Simulation summary

* BaF$_4$MoO$_2$ (P1): HSE calculated least direct gap 5.23 eV, calculated band gap with spin-orbit coupling 5.05 eV
* TeO2 (Pbcn): HSE calculated least direct gap 3.66 eV; vs expt.: TeO2 (alpha-TeO2 (paratellurite), P41212): smallest direct gap = 3.79 eV (powder, diffuse reflectance spectroscopy)
* AgInTe$_4$Zn$_2$ (I-42m): HSE calculated least direct gap 1.52 eV, calculated band gap with spin-orbit coupling 1.24 eV
* NbO$_4$Rh (I4$_1$md): HSE calculated least direct gap 2.52 eV
* K$_3$Se$_4$V (Pnma): HSE calculated least direct gap 2.07 eV
* CeO$_{16}$Ti$_7$ (Cm): HSE calculated least direct gap 3.24 eV
* AgGeS$_4$TlZn (I-4): HSE calculated least direct gap 3.00 eV
* Al$_2$Ge$_3$P$_8$Zn$_3$ (I-43m): HSE calculated least direct gap 1.53 eV
* Se3S (C2): HSE calculated least direct gap 2.06 eV, calculated band gap with spin-orbit coupling 1.84 eV
* Lu$_2$S$_2$Se (Immm): HSE calculated least direct gap 3.22 eV, calculated band gap with spin-orbit coupling 2.51 eV
* Ca$_2$I$_3$SbSr (P4/mmm): HSE calculated least direct gap 1.85 eV
* BiGeHfScSe$_6$ (Pmn2$_1$): r2SCAN+D4 calculated least direct gap 1.19 eV
* Zr$_4$O$_6$(OH)$_4$·H$_2$O (C2/c): HSE calculated least direct gap 5.63 eV
* Sn3SiO4(PO4)2 (P1): HSE calculated least direct gap 5.02 eV, calculated band gap with spin-orbit coupling 4.84 eV
* AsGa$_4$P$_2$Sb (Pmn2$_1$): HSE calculated least direct gap 1.37 eV, calculated band gap with spin-orbit coupling 1.30 eV
* Al$_5$C$_4$N$_5$Si$_4$ (P3m1): HSE calculated least direct gap 2.75 eV